First-principles data

Crystal & Space group & Case & Functional & Remark & Result & measured \\
\hline
NiGe2 & Cmce, no. 64 & -2% (001) biaxial strain & r²SCAN & - & density of states within about 0.4 eV of the Fermi level 0.341 states/eV per atom; mean in-plane stress, positive in tension -4.949 GPa & - \\
Mn6ZnGeC2 & P4/mmm, no. 123 & shear strain of +4.5% between the [100] and [001] directions & GGA-PBEsol & - & density of states within about 0.2 eV of the Fermi level 0.763 states/eV per atom; spin polarisation near the Fermi level -41.64 %; largest spin moment on one atom 2.175 μB; energy relative to the unstrained cell 4.415 meV/atom; shear stress 3.069 GPa & - \\
L12 NiAu3 & Pm-3m, no. 221 & - & GGA-PBEsol & without LO-TO splitting & highest zone-center phonon frequency 177 cm-1 & - \\
ScBN2 & P3m1, no. 156 & at p = 5 GPa & GGA-PBEsol & doubtful & lattice constant c 4.976 Å & - \\
InGaAsBi & Pmm2, no. 25 & - & GGA-PBEsol & without LO-TO splitting & highest zone-center phonon frequency 209 cm-1 & - \\
In4Se3S & P3m1, no. 156 & +1% [1-100] uniaxial strain & PBE+D3 & - & calculated smallest direct gap 0.323 eV & - \\
3R-WS2 & R3m & -4.5% biaxial strain in the (0001) plane, other dimensions held & PBE+D3(BJ) & - & lowest optical phonon at the zone centre (negative if imaginary) 305.5 cm⁻¹ & - \\
ScInAl2O6 & R3, no. 146 & +1% (11-20) biaxial strain & GGA-PBEsol & - & calculated smallest direct gap 3.523 eV & - \\
Y2GeSiO7 & Cm, no. 8 & -1% (010) biaxial strain & SevenNet-l3i5 (machine-learned potential) & - & volume 13.9 Å³/atom & - \\
InGaSeTe & Cm, no. 8 & - & GGA-PBE & - & density of states within about 0.4 eV of the Fermi level 0.402 states/eV per atom & - \\
HfTiSi2O8 & Pmmm, no. 47 & -4.5% (010) biaxial strain, out-of-plane dimension fixed & r²SCAN & - & hole mass (harmonic mean over directions) 1.973 m_e; mean in-plane stress, positive in tension -40.58 GPa & - \\
GeS & Fm-3m & on the lattice of GeSe & LDA & doubtful: the gap is so narrow that the bands may be crossed or inverted & calculated band gap 0.08 eV & unstrained GeS (orthorhombic, Pnma): band gap = 1.65 eV (direct) \\
SnGe & I-4m2, no. 119 & +1% [110] uniaxial strain & LDA & - & volume 22.7 Å³/atom & - \\
hcp Ag & P63/mmc & - & r²SCAN & - & volume 17.3 Å³/atom & volume = 17.81 Å³/atom (diffraction) \\
Ti4GeSi3 & R3 & - & vdW-DF-C09 & - & formation energy -0.56 eV/atom & - \\
ZrNbO4 & P21, no. 4 & - & TPSS & - & calculated band gap 0.00 eV & - \\
KScHf2O6 & Amm2, no. 38 & cell parameters taken from KScTi2O6 & TPSS & - & hole mass (harmonic mean over directions) 1.569 m_e & - \\
SnSi7 & P-43m, no. 215 & -1% (001) biaxial strain & PBE0 & - & calculated band gap 1.47 eV & - \\
TiTaAl6 & P4/mmm, no. 123 & - & GGA-PBE & - & density of states within about 0.2 eV of the Fermi level 0.282 states/eV per atom & - \\
InNbS3 & - & sheet & LDA & - & lattice constant a 3.714 Å; mean distance to the nearest neighbour 2.382 Å; height between the outermost atoms 6.226 Å; shortest distance from In to its first shell of neighbours 2.486 Å; longest distance from In to its first shell of neighbours 2.732 Å & - \\
AuCu2I3 & P3m1, no. 156 & - & LDA & - & calculated smallest direct gap 0.647 eV & - \\
Bi2Sb2Te3Se3 & - & two-dimensional crystal, biaxial in-plane strain ε = -0.8% & HSE06@PBE & - & electron affinity 4.61 eV & - \\
WMoP3Sb & Cm & on the lattice of WMoP3As & r²SCAN & - & calculated band gap 0.00 eV & - \\
NbPF & P-6m2 & - & rev-vdW-DF2 & - & density 5.014 g/cm³; mean distance to the nearest neighbour 2.421 Å; lattice constant a 2.915 Å; lattice constant c 12.86 Å; mean distance from the Nb site to its first shell of neighbours 2.586 Å & - \\
Ag5In3Bi4 & Pmm2 & - & r²SCAN & - & density of states within about 0.4 eV of the Fermi level 0.364 states/eV per atom & - \\
B2 NiMn & Pm-3m, no. 221 & - & PET-OMat-S (machine-learned potential) & - & elastic constant C44 98.58 GPa; Poisson's ratio (Hill average) 0.362 & - \\
CaRu2ZrO6 & R32 & - & LDA & - & net magnetic moment 0.00 μB/atom & - \\
NbS2 & - & two-dimensional crystal, biaxial in-plane strain ε = +1.5% & MACE-MPA-0 (machine-learned potential) & without LO-TO splitting & highest zone-center phonon frequency 343 cm-1 & - \\
full-Heusler Co2MnGa & - & - & PET-OMat-S (machine-learned potential) & - & shear modulus (Hill average) 101.1 GPa; Young's modulus (Hill average) 258.9 GPa; elastic constant C11 276.2 GPa; elastic constant C12 156.4 GPa; elastic constant C44 143.6 GPa; Poisson's ratio (Hill average) 0.280 & - \\
AgZr2 & Fd-3m, no. 227 & - & AM05 & - & density of states within about 0.4 eV of the Fermi level 1.313 states/eV per atom & - \\
Y2NBr3 & Ibam & at 4.5 GPa & GGA-PBEsol & - & mean electron effective mass 0.98 m_e & - \\
In2Ga3As5 & I-4m2, no. 119 & - & LDA & - & volume 24.3 Å³/atom & - \\